Simulation summary

mullite-type PbAlO(BO₃) was studied in MS2, Reuss's bound, as under hydrostatic pressure, where its incompressibility equals 75 GPa.

awaruite (FeNi₃) was studied in r2SCAN+rVV10, where its incompressibility equals 218 GPa.

211 MAX phase Nb₂AlC was studied in r2SCAN0, where its incompressibility equals 191 GPa. Measurements on it find a bulk modulus of 208 GPa (powder, synchrotron X-ray diffraction in diamond-anvil cell).

Within PBEsol, Reuss's bound at 300 K, on the crystal relaxed again in that, body-centered cubic W is found to have an incompressibility of 319 GPa. In the lab, it shows a bulk modulus of 307 GPa.

Fe3P (I-4) was studied in BLYP, where its incompressibility equals 152 GPa. Experiment gives it a bulk modulus of 159 GPa (tetragonal schreibersite, powder, 300 K, synchrotron X-ray diffraction in diamond anvil cell).

Within rev-vdW-DF2, tephroite (Mn₂SiO₄) is found to have an incompressibility of 121 GPa. When it is measured, the bulk modulus is 127.88 GPa (olivine, single crystal, 298 K, isothermal, Hill average of single-crystal constants, resonance).

Within HSE06, alpha-AgGaO2 (R-3m) is found to have an incompressibility of 156 GPa. Experimentally, AgGaO2 (R-3m) has a bulk modulus of 169 GPa (3-layer polytype, powder, synchrotron XRD to 9.7 GPa).

brownmillerite-type Sr₂Co₂O₅ (Ima2) was studied in r2SCAN, where its incompressibility equals 105 GPa.